Calculated properties

1. rhombohedral C4 F6 (#166), at p = 1.5 GPa: HSE06+D3 volume 12.3 Å³/atom
2. Sr3Ca3Si10 (C2): r2SCAN volume 23.0 Å³/atom
3. monoclinic As1 Au1 Se2 Y4 (#10), -1.6% [010] uniaxial strain: r2SCAN volume 24.6 Å³/atom
4. Cu2ZnGeTe4 (Ama2): PBEsol volume 26.6 Å³/atom
5. cubic Ni2 Sc1 (#227): r2SCAN+rVV10 volume 13.3 Å³/atom; vs lab value: volume = 13.72 Å³/atom (diffraction)
6. tetragonal Ag4 S5 Te1 (#87), at p = 2.5 GPa: r2SCAN volume 18.8 Å³/atom
7. Ti2InN MAX phase: PET-MAD-S 1.6 (machine-learned potential) volume 14.4 Å³/atom
8. molysite (FeCl3): r2SCAN+rVV10 (remark: not the ground state) volume 22.7 Å³/atom; vs lab value: volume = 23.04 Å³/atom (diffraction)